| Compound | Symmetry | Method | Volume [A^3/atom] | measured |
|---|---|---|---|---|
| Ta2VO6 | P42/mnm | r²SCAN | 11.5 | volume = 11.05 Å³/atom (diffraction) |
| BaPuO₃ | Pm3̄m, no. 221 | r²SCAN | 17.0 | BaPuO3 (Pnma): volume = 16.84 Å³/atom (diffraction) |
| CaAgSi2 | P21/m | r²SCAN | 20.1 | - |
| Sc2Se3 | Fddd | r²SCAN | 24.2 | - |
| Pt2Mo-type VNi₂ | - | r²SCAN | 11.1 | volume = 11.57 Å³/atom (diffraction) |
| MnNi₇ | Fm3̄m, no. 225 | r²SCAN | 10.8 | - |
| VSbO₄ | I4₁md, no. 109 | r²SCAN | 11.0 | - |
| Ga₂(HPO₃)₃ | P6₃/m, no. 176 | r²SCAN | 11.7 | volume = 11.55 Å³/atom (diffraction) |